NbSi5C3Ge3 (space group #156), +2.4% (0001) biaxial strain by GGA-PBE → average volume per atom 16.5 Å³/atom
CuAu-ordered AlGaAs2 (space group P-4m2), -3% biaxial strain in the (110) plane by GFN1-xTB (tight binding) → average volume per atom 22.1 Å³/atom
ZrHfN2 (space group #59) by PET-OMat-S (machine-learned potential) → average volume per atom 11.9 Å³/atom
V3In2N (space group #213) by PET-OMat-S (machine-learned potential) → average volume per atom 14.2 Å³/atom
AuGaS2 (space group #156) by DFT-LDA → average volume per atom 20.6 Å³/atom
Ta2O5 (space group #55), -2% (001) biaxial strain by SevenNet-l3i5 (machine-learned potential) → average volume per atom 17.3 Å³/atom; vs experimental value: unstrained Ta2O5 (Pmmm): volume = 12.73 Å³/atom (diffraction)
MgCdZn2O4 (space group #38), under uniaxial strain of -1% in the [100] direction by GGA-PBEsol → average volume per atom 13.5 Å³/atom
Cs4MgAs2Cl12 (space group #166) by GGA-PBEsol → average volume per atom 28.8 Å³/atom
NaSn2 (space group #139) by GGA-PBEsol → average volume per atom 26.9 Å³/atom; vs experimental value: NaSn2 (C2/m): volume = 28.91 Å³/atom (150 K, diffraction)
HfNbCrN3 (space group #156), under uniaxial strain of +1% in the [0001] direction by GGA-PBEsol → average volume per atom 10.1 Å³/atom
MoPt2Si3 (space group Pmc21), +2% biaxial strain in the (001) plane by GGA-PBEsol → average volume per atom 14.9 Å³/atom; vs experimental value: unstrained MoPt2Si3 (Pmc21): volume = 14.57 Å³/atom (293 K, diffraction)
Ge3Si (space group #156) by GFN1-xTB (tight binding) → average volume per atom 23.7 Å³/atom
TaSiC2 (space group #160), under uniaxial strain of -1.6% in the [1-100] direction by GGA-PBE → average volume per atom 12.3 Å³/atom
InGaAlP3 (space group #156), +3% (0001) biaxial strain by GGA-PBEsol → average volume per atom 22.9 Å³/atom
diamond-cubic Ge by GGA-PBE → average volume per atom 24.2 Å³/atom; vs experimental value: volume = 22.63 Å³/atom (298 K, diffraction)
Mo2VReS8 (space group #187), -1% (0001) biaxial strain by PBE+D3(BJ) → average volume per atom 16.7 Å³/atom
AlTaO4 (space group #36) by CHGNet 0.3.0 (machine-learned potential) (remark: doubtful: it relaxed to a cell whose proportions differ from the given one's by over 8%) → average volume per atom 12.6 Å³/atom; vs experimental value: AlTaO4 (C2/m): volume = 11.73 Å³/atom (diffraction)
anti-Ruddlesden-Popper Sr4Sb2O (space group #139) by MACE-MPA-0 (machine-learned potential) → average volume per atom 31.0 Å³/atom
zinc-blende ZnTe, +1.5% (001) biaxial strain by GGA-PBEsol → average volume per atom 28.3 Å³/atom; vs experimental value: unstrained ZnTe (F-43m): volume = 28.08 Å³/atom (diffraction)
GaAlN2 (space group #31), +1.5% (100) biaxial strain by GGA-PBEsol → average volume per atom 11.1 Å³/atom
Ba2TaRuO6 (space group #123) by r²SCAN → average volume per atom 13.4 Å³/atom
NaLiBi2O6 (space group Cmmm) by MACE-MPA-0 (machine-learned potential) → average volume per atom 13.7 Å³/atom
Sc2AlInN4 (space group #47) by PET-OMat-S (machine-learned potential) → average volume per atom 11.2 Å³/atom
PdPtSbAs (space group #156) by GGA-PBE → average volume per atom 20.1 Å³/atom
Ti4SiGe3 (space group #8) by r²SCAN+rVV10 → average volume per atom 17.0 Å³/atom
Cd2SeTe (space group #160), -1.2% (0001) biaxial strain by GGA-PBEsol → average volume per atom 30.7 Å³/atom
GeSi2 (space group #156) by PET-OMAD-S (machine-learned potential) → average volume per atom 20.8 Å³/atom
YSc6InN8 (space group #25), +1.5% (001) biaxial strain by GGA-PBE → average volume per atom 12.4 Å³/atom
Ba2MgMoO6 (space group #225) by MACE-MPA-0 (machine-learned potential) → average volume per atom 13.8 Å³/atom
Hf2GeSiO8 (space group I-4) by GGA-PBE → average volume per atom 10.3 Å³/atom
KSrZrNbO6 (space group F-43m) by GGA-PBEsol → average volume per atom 13.4 Å³/atom
WO2Br (space group P4/mmm) by DFT-LDA → average volume per atom 18.2 Å³/atom